First-principles data

As measured, VN (Fm-3m) has a shear modulus of 142 GPa (NaCl type) and a Young's modulus of 380 GPa (cubic, 298 K). As measured, VN (Fm-3m) has a C12 of 135 GPa (film, line-focus acoustic microscopy) and a C44 of 133 GPa (film, line-focus acoustic microscopy). As measured, VN (cubic, Fm-3m) has a C11 of 537 GPa (epitaxial single-crystal film on MgO(001), 2.6 um thick, SAW velocity directional variation). We ran WC on rock-salt VN and found that its density of states within about 0.2 eV of the Fermi energy is 0.875 states/eV per atom, its Voigt–Reuss–Hill shear modulus is 170.7 GPa, its Young's modulus E in the Hill approximation is 438.6 GPa, its elastic stiffness c11 is 671.2 GPa, its elastic stiffness c12 is 172.8 GPa and its elastic stiffness c44 is 132.0 GPa.
When ordered Hg0.25Zn0.75Se (P3m1) is calculated with PBE, the enthalpy of formation is -0.6 eV per atom.
We ran LDA on AuO2 (P42/mnm) and found that its mean atomic volume is 12 Å3/atom.
Measurements on LiTaO3 (hexagonal, R3c) find a formation enthalpy of -1419.2 kJ/mol (298 K). When LiTaO3 (C2/c) is calculated with PBE, the enthalpy of formation is -2.7 eV per atom.
When GeSiCSn (P3m1) is calculated with LDA, the density of states within about 0.2 eV of the Fermi energy is 0.214 states/eV per atom.
We ran GFN1-xTB (tight binding) on SnC7 (Cm) (remark: doubtful: it relaxed to a cell whose proportions differ from the given one's by over 8%) and found that its elastic-constant Debye temperature TD is 650.9 K.
We ran PBE on NbW2Mo (Pm) and found that its bulk elastic modulus is 259 GPa.
When ordered Ta0.5Nb1.5CN (R-3m) ((0001) plane strained biaxially by +1.6%) is calculated with PBE, the mean atomic volume is 11 Å3/atom.
When ordered Sr0.5Ca0.5SnO3 (Pmma) (Pmma configuration, 33% heteroatomic pairs) is calculated with MACE-MPA-0 (machine-learned potential), the mean atomic volume is 13 Å3/atom.
We ran PBE on ordered Ga0.75Al0.25N (Cm) ((001) plane strained biaxially by +1%) and found that its maximum first-shell bond length around nitrogen is 2.002 Å and its lattice strain perpendicular to the (001) planes is -0.805 %.
When RhPtAl2 (C2/m) is calculated with PBEsol, the bulk elastic modulus is 188 GPa.
Experimentally, LuPt3 (Pm-3m) has a volume of 16.33 Å³/atom (diffraction). We ran PBE on L12 LuPt3 and found that its mean atomic volume is 17 Å3/atom.
We ran PBE+D3(BJ) on TiMo2ReS8 (Imm2) and found that its density of states within about 0.4 eV of the Fermi energy is 0.186 states/eV per atom.
When CdAgZn2 (Fm-3m) (on the lattice of MgAgZn2) is calculated with PBEsol, the average distance from each atom to its closest neighbor is 2.734 Å and the mean distance d_avg of the 8 nearest atoms from the Cd site is 2.734 Å.
In experiments on Zr0.5Ti0.5O2 (alloy, Pbcn), the band gap is 3.65 eV (diffuse reflectance at room temperature). When ordered Zr0.5Ti0.5O2 (Cmmm) is calculated with PBE, the calculated Eg is 2.2 eV.
When TiVGa5 (Pmc21) is calculated with PET-OMAD-S (machine-learned potential), the Voigt–Reuss–Hill shear modulus is 66.20 GPa, the Young's modulus E in the Hill approximation is 163.8 GPa, the ν_VRH is 0.238, the longitudinal wave velocity of the polycrystalline aggregate is 5.287 km s⁻¹, the shear sound speed (polycrystalline) is 3.102 km s⁻¹ and the elastic-constant Debye temperature TD is 411.2 K.
When ordered Ge0.25Si0.75O2 (C2/m) (+2% biaxial strain in (100), no Poisson relaxation) is calculated with PBEsol, the static dielectric constant κ is 13.
We ran LDA on C15 TaCo2 (+3.6% [001] uniaxial strain) and found that its density of states within about 0.2 eV of the Fermi energy is 1.561 states/eV per atom, its spin polarization near EF is -14.27 % and its largest local magnetic moment (spin contribution) is 0.262 μB.
Experimentally, YbO (Fm-3m) has a band gap of 0.25 eV (film, optical absorption). We ran r2SCAN0 on YbO (Fm-3m) and found that its calculated smallest direct gap is 1.554 eV.
We ran PBE on B2NP (P3m1) ((11-20) plane strained biaxially by +2%) and found that its mean atomic volume is 9 Å3/atom.
We ran TPSS on bcc Sb and found that its density of states within about 0.4 eV of the Fermi energy is 0.619 states/eV per atom and its ΔE relative to I41/amd is 52.59 meV per atom.
When MgGePb2N4 (Ama2) is calculated with PBEsol, the calculated density is 7.707 g/cm3, the average distance from each atom to its closest neighbor is 2.015 Å, the cell parameter a is 7.460 Å, the b is 7.007 Å and the unit cell dimension c is 9.356 Å.
When Cu3Au-type TiZn3 is calculated with PBEsol, the bulk elastic modulus is 115 GPa.
We ran PBEsol on trigonal Mg3As2 and found that its Voigt–Reuss–Hill shear modulus is 26.22 GPa, its Young's modulus E in the Hill approximation is 68.16 GPa, its elastic stiffness c11 is 101.6 GPa, its elastic stiffness c12 is 48.52 GPa and its elastic stiffness c13 is 29.87 GPa.